HSE06 hybrid DFT predicts that thorium(IV) silicate (space group I4_1/a) has a theoretical band gap of 6.80 eV. r2SCAN meta-GGA gives FeGa2Se4 (space group I-4) a volume per atom of 24.5 Å^3/atom. DFT (PBE) gives Cs3Fe3O4(SeO4)2 (space group C2) a D_calc of 3.38 g cm⁻³, an E_hull (compound itself excluded from the hull) of 40 meV atom⁻¹ and an E_coh of 4.24 eV atom⁻¹. r2SCAN+rVV10 predicts that boron subphosphide (space group R-3m) has a net magnetic moment μ of 0.00 Bohr magnetons per atom. r2SCAN meta-GGA predicts that Co3O2(BO3) (space group P2/m) has a maximum local magnetic moment of 2.51 μB, a saturation magnetisation μ_0M_s of 0.43 T and a magnetic energy difference ΔE = E_other − E_FM (lowest-energy other order) of -21 meV per magnetic atom. Measurements on Co3O2(BO3) (Pbam) find an ordered moment of 3.8 μB (for Co, the largest of four cobalt sites, at a low temperature, by neutron diffraction). DFT (PBE) predicts that A15 Nb3In has a net magnetic moment μ of 0.00 Bohr magnetons per atom. r2SCAN+D3 gives BaZn2BiSb (space group Pnma) a volume per atom of 28.3 Å^3/atom. r2SCAN+rVV10 predicts that RaThBr6 (space group P-31c) has a volume per atom of 40.5 Å^3/atom. r2SCAN+rVV10 gives NaInP2 (space group P21) a theoretical band gap of 0.78 eV. a study of an altermagnet's splitting in HSE06 (with r2SCAN+U+rVV10's k-mesh correction) predicts that Co2CrBr6 (space group Pnnm) has a HSE06 mean altermagnetic band splitting of 0.010 eV. r2SCAN+rVV10 gives Rb2CrBr2Cl2 (space group Cmce) a volume per atom of 30.0 Å^3/atom. the learned potential PET-OMATPES, at its own relaxed structure and not DFT's gives Ca3La8Co6Ni2 (space group R-3m) a V_0 (MLIP-relaxed structure) of 30.72 Å^3/atom, a formation energy ΔE_f with structures relaxed and evaluated by a machine-learned interatomic potential of -0.031 eV atom⁻¹ and an energy relative to competing phases from a machine-learning potential at its own optimized geometries of 67 meV atom⁻¹.